Simulation summary

SbBiTeSe2 (#8) was studied in r2SCAN+D3(BJ), where its volume equals 30.3 Å³/atom.
Within DFT-r2SCAN, 4H-ZnS (-0.8% axial strain in the [0001] direction) is found to have a volume of 19.5 Å³/atom. In the lab, unstrained ZnS (4-layer polytype, P63mc) shows a volume of 19.81 Å³/atom (diffraction).
Within DFT (LDA), D1a WNi4 is found to have a volume of 11.0 Å³/atom. In experiments on it, the volume is 11.67 Å³/atom (diffraction).
Within r2SCAN+D3(BJ)-ATM, Ag2ScF5 (#71) (6 GPa) is found to have a volume of 13.1 Å³/atom.
IrSbTe (#198) was studied in DFT (LDA), where its volume equals 21.7 Å³/atom.
CdZn2S2Se (#160) was studied in DFT-HSE06, where its volume equals 22.7 Å³/atom.
Within DFT-PBEsol, TiRhAg2 (#139) (3 GPa) is found to have a volume of 15.0 Å³/atom.
Within DFT-HSE06, MgZn3S2Se2 (#6) is found to have a volume of 22.2 Å³/atom.
Within DFT-PBEsol, Pb7Ge4Si (P3m1) is found to have a volume of 31.9 Å³/atom.
SrHgSn (P63mc) was studied in DFT-PBEsol, where its volume equals 27.9 Å³/atom.
Within PET-OMat-S+D3(BJ) (machine-learned potential), CsInBr3 (#44) is found to have a volume of 43.5 Å³/atom.
Within DFT-HSE06, Hf2Ti2C (#164) is found to have a volume of 17.1 Å³/atom.
Within GAM, TiV3Rh2Pt2 (#69) is found to have a volume of 14.3 Å³/atom.
Within r2SCAN+rVV10, WTe3Se8 (R-3m) is found to have a volume of 27.2 Å³/atom.
Hf6Mo3TlIn2 (Cmmm) was studied in DFT-r2SCAN, where its volume equals 20.0 Å³/atom.
CaCuO2 (P4/mmm) was studied in r2SCAN+D3(BJ), where its volume equals 11.4 Å³/atom.
Ba2TeH2 (#139) was studied in SevenNet-0 (machine-learned potential), where its volume equals 27.9 Å³/atom.
Within HSEsol, BaLa (P-6m2) is found to have a volume of 45.8 Å³/atom.
PbSn4S5 (#166) was studied in DFT-PBEsol, where its volume equals 24.1 Å³/atom.
Within PET-OMat-S (machine-learned potential), GaAl3BAs5 (R3m) (-2.25% biaxial strain in the (0001) plane) is found to have a volume of 21.0 Å³/atom.
Within SG4, HfCu2 (P6/mmm) is found to have a volume of 14.6 Å³/atom.
Within DFT-HSE06, HfTaTi3Ir (#160) is found to have a volume of 17.3 Å³/atom.
Within DFT (LDA), MgGeSe2 (P63mc) is found to have a volume of 24.6 Å³/atom.
Within DFT-HSE06, TiTaN (#129) is found to have a volume of 12.6 Å³/atom.
La2Ag2ZnHgGa4 (#21) was studied in DFT-HSE06, where its volume equals 21.2 Å³/atom.
Pb3GeO8 (P-4m2) was studied in PET-OMAD-S (machine-learned potential), where its volume equals 14.8 Å³/atom.
SnSiC2 (#8) was studied in HISS, where its volume equals 13.0 Å³/atom.
TaRu3 (#139) was studied in DFT-PBEsol, where its volume equals 14.4 Å³/atom.
Within BEEF-vdW, MgAg2Sn (#123) is found to have a volume of 20.7 Å³/atom.
Sc3AsS2 (P-3m1) was studied in BEEF-vdW, where its volume equals 18.9 Å³/atom.
Within MACE-MPA-0 (machine-learned potential), LiAg2Sc3O6 (C2/m) is found to have a volume of 14.0 Å³/atom.
Within PBEsol+D3(BJ)+U, Be2Hg2Se3Te (R3m) is found to have a volume of 23.0 Å³/atom.